First-principles data

With DFT-PBEsol, we obtain for TaMoCO (P3m1) a ρ of 11.82 g/cm^3, an average distance from each atom to its closest neighbor of 2.164 Å, a unit-cell parameter a of 2.881 Å, a c of 5.955 Å and a mean distance d_avg of the 6 nearest atoms from the O site of 2.297 Å. With DFT-PBEsol, we obtain for Cs2PbCl6 (Fm-3m) (+2.4% biaxial strain in the (001) plane) a ρ of 3.934 g/cm^3, an average distance from each atom to its closest neighbor of 2.794 Å, a shortest bond length from Cs to its first coordination sphere of 3.687 Å, a largest Cs–ligand distance in the first coordination shell of 3.772 Å and an ε_⊥ (normal to the (001) plane) of -2.391 %. With DFT-r2SCAN, we obtain for galena (PbS) (+1.2% biaxial strain in the (001) plane) a ρ of 7.298 g/cm^3, an average distance from each atom to its closest neighbor of 2.978 Å, a shortest bond length from S to its first coordination sphere of 2.978 Å, a largest S–ligand distance in the first coordination shell of 3.023 Å and an ε_⊥ (normal to the (001) plane) of -0.303 %. Experiment gives unstrained PbS (galena, Fm-3m) a density of 7.58 g/cm³. Calculations on B2 YRh (Pm-3m) with DFT-PBEsol yield a ρ of 8.231 g/cm^3, an average distance from each atom to its closest neighbor of 2.929 Å, a unit-cell parameter a of 3.382 Å and a mean distance d_avg of the 8 nearest atoms from the Rh site of 2.929 Å. In experiments on it, a = 3.407 Å (diffraction). With DFT-PBEsol, we obtain for SrMg2As2 (P-3m1) a ρ of 3.860 g/cm^3, an average distance from each atom to its closest neighbor of 2.770 Å, a unit-cell parameter a of 4.399 Å, a c of 7.341 Å and a mean distance d_avg of the 4 nearest atoms from the As site of 2.681 Å. Calculations on L12 Pd3Sn (Pm-3m) with DFT-PBEsol yield a ρ of 11.58 g/cm^3, an average distance from each atom to its closest neighbor of 2.810 Å, a unit-cell parameter a of 3.975 Å and a mean distance d_avg of the 12 nearest atoms from the Pd site of 2.810 Å. As measured, it has a = 3.968 Å (297 K, X-ray diffraction). Calculations on AlBAs2 (R3m) with DFT-PBEsol yield a ρ of 4.286 g/cm^3, an average distance from each atom to its closest neighbor of 2.180 Å, a unit-cell parameter a of 3.678 Å, a c of 18.62 Å and a mean distance d_avg of the 4 nearest atoms from the Al site of 2.384 Å. With DFT-PBEsol, we obtain for layered LiRhO2 a ρ of 6.328 g/cm^3, an average distance from each atom to its closest neighbor of 2.078 Å, a unit-cell parameter a of 3.046 Å, a c of 13.90 Å and a mean distance d_avg of the 6 nearest atoms from the Li site of 2.166 Å. When it is measured, a = 3.018, c = 14.2 Å (powder). With DFT-PBEsol, we obtain for delafossite LaCuO2 (R-3m) a ρ of 5.497 g/cm^3, an average distance from each atom to its closest neighbor of 1.950 Å, a unit-cell parameter a of 3.824 Å, a c of 16.78 Å and a mean distance d_avg of the 6 nearest atoms from the La site of 2.426 Å. In experiments on it, a = 3.83, c = 17.1 Å (diffraction). With DFT-PBEsol, we obtain for ZrNbC2 (P4/mmm) (1 + 1 superlattice) a ρ of 7.326 g/cm^3, an average distance from each atom to its closest neighbor of 2.268 Å, a unit-cell parameter a of 3.225 Å, a c of 4.535 Å, an average distance from Zr to its 6 nearest neighbors of 2.276 Å and an average distance from Nb to its 6 nearest neighbors of 2.276 Å. Calculations on rocksalt ScN (Fm-3m) (-3.6% biaxial strain in the (001) plane) with DFT-r2SCAN yield a ρ of 4.537 g/cm^3, an average distance from each atom to its closest neighbor of 2.168 Å, a shortest bond length from N to its first coordination sphere of 2.168 Å, a largest N–ligand distance in the first coordination shell of 2.296 Å and an ε_⊥ (normal to the (001) plane) of 2.069 %. In experiments on unstrained ScN (cubic, Fm-3m), the density is 4.21 g/cm³ (theoretical (fully dense) density). Calculations on PdB (Pnma) with DFT-PBEsol yield a ρ of 9.563 g/cm^3, an average distance from each atom to its closest neighbor of 2.028 Å, a unit-cell parameter a of 6.164 Å, a unit cell dimension b of 3.094 Å, a c of 4.268 Å and a mean distance d_avg of the 7 nearest atoms from the Pd site of 2.357 Å. Calculations on antifluorite Be2C (-1.6% biaxial strain in the (001) plane) with DFT-PBEsol yield a ρ of 2.570 g/cm^3, an average distance from each atom to its closest neighbor of 1.847 Å, a shortest bond length from C to its first coordination sphere of 1.847 Å, a largest C–ligand distance in the first coordination shell of 1.847 Å and an ε_⊥ (normal to the (001) plane) of 0.119 %. In experiments on unstrained Be2C (antifluorite, Fm-3m), the density is 2.43 g/cm³. With DFT-PBEsol, we obtain for cubic Laves phase LaAl2 a ρ of 4.893 g/cm^3, an average distance from each atom to its closest neighbor of 3.014 Å, a unit-cell parameter a of 8.060 Å and a mean distance d_avg of the 16 nearest atoms from the La site of 3.379 Å. Measurements on it find a density of 4.74 g/cm³ (X-ray density) and a = 8.16 Å (C15 (Cu2Mg type)). Calculations on rocksalt ZrN (Fm-3m) with DFT-PBEsol yield a ρ of 7.409 g/cm^3, an average distance from each atom to its closest neighbor of 2.276 Å, a unit-cell parameter a of 4.552 Å and a mean distance d_avg of the 6 nearest atoms from the Zr site of 2.276 Å. Measurements on it find a density of 7.3 g/cm³ (B1, X-ray) and a = 4.56 Å (NaCl type). With DFT-r2SCAN, we obtain for ThCr2Si2-type BaRh2As2 a ρ of 7.647 g/cm^3, an average distance from each atom to its closest neighbor of 2.644 Å, a unit-cell parameter a of 4.052 Å, a c of 13.04 Å and a mean distance d_avg of the 4 nearest atoms from the Rh site of 2.448 Å. As measured, it has a = 4.053, c = 12.77 Å (tetragonal ThCr2Si2 type, single crystal X-ray diffraction). With DFT-PBEsol, we obtain for Na3LiBr4 (Pm-3m) a ρ of 3.317 g/cm^3, an average distance from each atom to its closest neighbor of 2.914 Å, a unit-cell parameter a of 5.828 Å, an average distance from Na to its 6 nearest neighbors of 2.914 Å and an average distance from Li to its 6 nearest neighbors of 2.914 Å. With DFT-PBEsol, we obtain for cubic BaF2 (Fm-3m) (+2.4% uniaxial strain along [001]) a ρ of 4.931 g/cm^3, an average distance from each atom to its closest neighbor of 2.677 Å, a shortest bond length from F to its first coordination sphere of 2.677 Å, a largest F–ligand distance in the first coordination shell of 2.677 Å and an average transverse strain of -0.756 %. In the lab, unstrained BaF2 (Fm-3m) shows a density of 4.89 g/cm³ (printed as specific gravity). With DFT-PBEsol, we obtain for RuNi (P4/mmm) a ρ of 11.12 g/cm^3, an average distance from each atom to its closest neighbor of 2.564 Å, a unit-cell parameter a of 2.565 Å, a c of 3.626 Å and a mean distance d_avg of the 12 nearest atoms from the Ni site of 2.564 Å. With DFT-r2SCAN, we obtain for HgMgBi (P4/nmm) a ρ of 9.130 g/cm^3, an average distance from each atom to its closest neighbor of 3.063 Å, a unit-cell parameter a of 4.681 Å, a c of 7.203 Å and a mean distance d_avg of the 9 nearest atoms from the Hg site of 3.182 Å. With DFT-PBEsol, we obtain for Ca2PCl (R-3m) a ρ of 2.470 g/cm^3, an average distance from each atom to its closest neighbor of 2.852 Å, a unit-cell parameter a of 4.135 Å, a c of 19.97 Å and a mean distance d_avg of the 6 nearest atoms from the Cl site of 3.043 Å. With DFT-PBEsol, we obtain for BeAl2Rh3 (P-3m1) a ρ of 8.369 g/cm^3, an average distance from each atom to its closest neighbor of 2.489 Å, a unit-cell parameter a of 4.108 Å, a c of 5.047 Å, an average distance from Be to its 8 nearest neighbors of 2.513 Å and an average distance from Al to its 8 nearest neighbors of 2.521 Å. Calculations on Al3N2Sb (P3m1) with DFT-PBEsol yield a ρ of 4.305 g/cm^3, an average distance from each atom to its closest neighbor of 2.038 Å, a unit-cell parameter a of 3.096 Å, a c of 10.72 Å and a mean distance d_avg of the 4 nearest atoms from the Sb site of 3.011 Å. With DFT-PBEsol, we obtain for Sc3PtAu2 (P-3m1) a ρ of 10.91 g/cm^3, an average distance from each atom to its closest neighbor of 2.863 Å, a unit-cell parameter a of 4.697 Å, a c of 5.767 Å, an average distance from Au to its 8 nearest neighbors of 2.886 Å and an average distance from Pt to its 8 nearest neighbors of 2.866 Å.